First-principles data

compound; space group; method; remark; ΔHf [eV atom⁻¹]; expt.
TaS2 (tantalum(IV) sulfide); R-3m, No. 166; PET-OMat-S (machine-learned potential); doubtful: it includes the strain energy of another functional's geometry; -1.0; TaS2 (phase not stated): formation enthalpy = -354 kJ/mol (298.15 K)
alpha-caesium lead iodide; Pm-3m, No. 221; rSCAN; doubtful: it includes the strain energy of another functional's geometry; -1.3; CsPbI3 (Pnma): formation enthalpy = -538.9 kJ/mol (solution calorimetry in DMSO)